First-principles data

At the HSE06 hybrid DFT level, Ba2ZnWO6 [Fm-3m, cubic] shows an integrated molar absorption coefficient of the strongest IR line at the HSE06 level of 3769 km/mol per formula unit, a total IR intensity per unit volume (HSE06) of 79.42 km/mol per Å³, a HSE06 IR intensity ratio I_max/ΣI of 35 % and an ω_max(Γ) in HSE06 without LO-TO splitting of 837 cm⁻¹. Experimentally, it has a highest zone-centre phonon of 822 cm⁻¹ (powder, Raman).
At the HSE06 hybrid DFT level, Cs2MgBr2Cl2 [I4/mmm, tetragonal] shows an integrated molar absorption coefficient of the strongest IR line at the HSE06 level of 338 km/mol per formula unit, a total IR intensity per unit volume (HSE06) of 4.34 km/mol per Å³, a HSE06 IR intensity ratio I_max/ΣI of 31 % and an ω_max(Γ) in HSE06 without LO-TO splitting of 283 cm⁻¹.